{"compound": "HfWMo2N4", "space_group": "P2/m", "system": "at 4 GPa", "method": "revPBE", "volume [Å³/atom]": 10.6}
{"compound": "NiAgAl3", "space_group": "P3m1", "system": "+3.6% biaxial strain in the (0001) plane", "method": "PBE", "volume [Å³/atom]": 16.8}
{"compound": "Na3W4O12", "space_group": "Im-3m", "method": "r2SCAN", "volume [Å³/atom]": 12.1}
{"compound": "ordered PbZr0.5Ti0.5O3", "space_group": "Pmm2", "method": "SCAN", "volume [Å³/atom]": 13.7}
{"compound": "B6N5As", "space_group": "Cm", "method": "r2SCAN", "volume [Å³/atom]": 7.1}
{"compound": "Ca3AsSb", "space_group": "Pmm2", "method": "PBE", "volume [Å³/atom]": 36.7}
{"compound": "Ga3Al3NAs5", "space_group": "Pmm2", "method": "PET-OMAD-S (machine-learned potential)", "volume [Å³/atom]": 20.5}
{"compound": "GaAlPSb", "space_group": "P3m1", "method": "PET-OMat-S (machine-learned potential)", "volume [Å³/atom]": 25.3}
{"compound": "zinc-blende Si0.5Ge0.5", "space_group": "F-43m", "system": "-0.75% (001) biaxial strain", "method": "PBEsol", "volume [Å³/atom]": 21.0}
{"compound": "K2RbBiCl6", "space_group": "Fm-3m", "system": "at 1.5 GPa", "method": "optB88-vdW", "volume [Å³/atom]": 35.2}
{"compound": "Ag6InSi", "space_group": "P4/mmm", "system": "+1.5% biaxial strain in the (001) plane", "method": "PBEsol", "volume [Å³/atom]": 17.0}
{"compound": "InAl2", "space_group": "I4/mmm", "system": "at 4 GPa", "method": "PBEsol", "volume [Å³/atom]": 18.3}
{"compound": "Mg3SeTe2", "space_group": "P-3m1", "method": "MACE-MPA-0 (machine-learned potential)", "volume [Å³/atom]": 24.6}
{"compound": "InAuS3", "space_group": "C2/c", "system": "-1.2% (100) biaxial strain", "method": "PET-OMAD-S (machine-learned potential)", "volume [Å³/atom]": 21.0}
{"compound": "BaTaO3", "space_group": "Pm-3m", "method": "r2SCAN", "volume [Å³/atom]": 13.7}
{"compound": "HgTe", "space_group": "F-43m", "measured": "volume 33.85 Å³/atom (diffraction)", "method": "PBE", "remark": "doubtful", "volume [Å³/atom]": 36.9}
{"compound": "MgCo3O4", "space_group": "P2/m", "system": "-2.4% [010] uniaxial strain", "method": "PBEsol", "volume [Å³/atom]": 8.8}
{"compound": "Ti2GeO6", "space_group": "C222", "method": "PBE+U", "volume [Å³/atom]": 19.9}
{"compound": "SnGeSiS6", "space_group": "Cc", "method": "PBE", "volume [Å³/atom]": 25.7}
{"compound": "SiO2", "space_group": "C2221", "system": "-4.5% (100) biaxial strain", "measured": "unstrained SiO2 (C2221): volume 15.08 Å³/atom (diffraction)", "method": "MACE-MPA-0 (machine-learned potential)", "volume [Å³/atom]": 14.2}
{"compound": "Ga2Al2AsSb3", "space_group": "R3m", "system": "-1.5% uniaxial strain along [0001]", "method": "PET-OMat-S (machine-learned potential)", "volume [Å³/atom]": 28.1}
{"compound": "ZrVRe", "space_group": "Imma", "method": "PET-OMAD-S (machine-learned potential)", "volume [Å³/atom]": 16.6}
{"compound": "RbAuSe", "space_group": "Cmcm", "measured": "volume 31.76 Å³/atom (diffraction)", "method": "PBEsol", "volume [Å³/atom]": 32.0}
{"compound": "anti-K2NiF4-type Ca4P2O", "method": "PBE", "volume [Å³/atom]": 22.0}
{"compound": "NaCu2Br3", "space_group": "Cmcm", "method": "r2SCAN", "volume [Å³/atom]": 26.0}
{"compound": "ordered Hf0.25Zr0.75O2", "space_group": "P-4m2", "system": "+2% [110] uniaxial strain", "method": "PBEsol", "volume [Å³/atom]": 11.2}
{"compound": "TiSi2-type TiGe2", "measured": "volume 15.97 Å³/atom (diffraction)", "method": "MACE-MPA-0 (machine-learned potential)", "volume [Å³/atom]": 16.0}
{"compound": "vacancy-ordered double perovskite K2TiCl6", "space_group": "Fm-3m", "system": "-0.8% uniaxial strain along [110]", "measured": "unstrained K2TiCl6 (Fm-3m): volume 26.08 Å³/atom (diffraction)", "method": "PET-OMAD-S (machine-learned potential)", "volume [Å³/atom]": 25.5}
{"compound": "LaReSbBi", "space_group": "I4/mmm", "method": "PBEsol", "volume [Å³/atom]": 25.0}
{"compound": "Sr2LaRuO6", "space_group": "R-3", "method": "PBEsol", "remark": "not the ground state", "volume [Å³/atom]": 14.5}
{"compound": "Ba2ZrPbO6", "space_group": "P4/mmm", "system": "+1% (110) biaxial strain", "method": "vdW-DF-C09", "volume [Å³/atom]": 15.6}
{"compound": "TiCr3O6", "space_group": "R3", "method": "PBEsol", "volume [Å³/atom]": 9.5}